Computed values

| Crystal | Space group | Case | Functional | Result | experiment |
|---|---|---|---|---|---|
| Mn5Fe4O12 | P-1 | - | r2SCAN+U | magnetic moment 0.1 μB per atom | - |
| strontium manganese gallium oxide (Sr₂MnGaO₅) | Ima2 | - | r²SCAN | calculated least direct gap 1.40 eV | - |
| Mg14CdZnO16 | P4/mmm | - | Boltzmann equation in r2SCAN | ratio of the best direction's lattice thermal conductivity to the worst's at 300 K by the Boltzmann equation in r2SCAN 1.03; lattice thermal conductivity in its worst direction at 300 K by the Boltzmann equation in r2SCAN 15.58 W/(m K); mean width of the phonons, as a share of their frequency, at 300 K by the Boltzmann equation in r2SCAN 1.28 %; mean lattice thermal conductivity at 300 K by the Boltzmann equation in r2SCAN 15.71 W/(m K); mean lattice thermal conductivity in r2SCAN at 300 K in grains of 20 nm 5.14 W/(m K) | - |
| calcium tin oxide (Ca₂SnO₄) | Pbam | - | PBE0 | magnetic moment 0.0 μB per atom | - |
| MgFeVMo₃O₁₄ | P2₁ | - | r2SCAN+U | largest longitudinal piezoelectric strain coefficient 2.8 pC/N; largest longitudinal piezoelectric stress coefficient 0.27 C/m²; largest transverse coefficient e31,f of a clamped film 0.19 C/m²; hydrostatic piezoelectric coefficient 0.3 pC/N; least principal strain coefficient in a field along the polar axis -2.0 pC/N; largest piezoelectric shear coefficient 3.9 pC/N | - |
| SrMgCr(PO₄)₂ | P1̄ | - | HSE | calculated band gap 4.3 eV | - |
| Föppl-structure Li₂O₂ | - | - | perturbation theory (r2SCAN) | electronic permittivity, as AMSET was given it 2.9 | - |
| magnesium vanadium oxide (Mg₂VO₃) | Immm | - | HSE06, on the structure from r2SCAN+U | electronic permittivity 3.68 | - |
| yttrium rhodium silicide (Y₃RhSi₃) | C2/m | - | Meep, on r2SCAN | wire-grid extinction ratio at 248 nm 30.3 dB; wire-grid transmittance at 248 nm 45 % | - |
| lithium titanium vanadium oxide (Li₃Ti₂V₃O₁₀) | P1̄ | - | r2SCAN+U | largest atomic moment 1.50 μB; magnetisation 0.00 T; lead of parallel spins over the best other order -26 meV per magnetic atom | - |
| ScSe5 | Cmcm | - | DFT-LDA | magnetic moment 0.0 μB per atom | - |
| intermetallic Hf₂Pd | I4/mmm | - | r²SCAN | volume 19 Å³ per atom | volume 19.48 Å³/atom (diffraction) |
| copper zinc aluminum telluride (CuZn₂AlTe₄) | I4̄2m | - | PBEsol, with HSE06's band energies | weighted electron mobility 65 cm²/(V s); electron mobility along c, where the crystal is tetragonal, trigonal or hexagonal 1300 cm²/(V s) | - |
| PbW2O8 | P2/c | - | HSE | calculated band gap 3.0 eV | - |
| trigonal K₂GeF₆ | - | - | G0W0@r2SCAN (with r2SCAN's spin-orbit coupling added) | calculated least direct gap by G0W0 with spin-orbit coupling 11.46 eV; calculated excess of the least direct gap over the band gap by G0W0 with spin-orbit coupling 0.00 eV | - |
| lithium nitride (LiN) | Immm | - | MS2 | volume 9 Å³ per atom | - |
| ordered BaHf₀.₅Ti₀.₅O₃ | P4mm | - | Meep, on r2SCAN with the gap of HSE06 | wire-grid extinction ratio at 193 nm 19.0 dB; wire-grid transmittance at 193 nm 39 % | - |
| strontium copper zirconium sulfide (Sr₂Cu₂ZrS₅) | C2/m | temperature: 900, bands: hse06 | Boltzmann transport at a constant relaxation time (r2SCAN's bands fitted to HSE06's, with spin-orbit coupling) | Seebeck coefficient without doping at 900 K -102 μV/K | - |
| ThPdAl3 | I4mm | - | the bands' velocities (r2SCAN, with PBEsol's spin-orbit correction) | plasma energy in r2SCAN, with any correction for spin-orbit coupling 3.99 eV | - |
| ZrCuSn2 | P4/nmm | - | r²SCAN | bulk modulus 101 GPa | - |
| Sr2NiIr2 | Immm | - | r²SCAN | magnetic moment 0.0 μB per atom | - |
| potassium indium sulfide (KIn₅S₈) | Cm | - | an optimally tuned hybrid with spin-orbit coupling | calculated band gap 2.7 eV | - |
| potassium copper niobium selenide (KCu₂NbSe₄) | Ama2 | - | r2SCAN+rVV10 | shear modulus 12 GPa; Young's modulus 32 GPa | - |
| BaSnSb2 | P21/m | - | r2SCAN+rVV10 | density 6.05 g/cm³; energy above competing phases 16 meV/atom; cohesive energy 3.49 eV/atom; states at Fermi level 0.04 per eV per atom | - |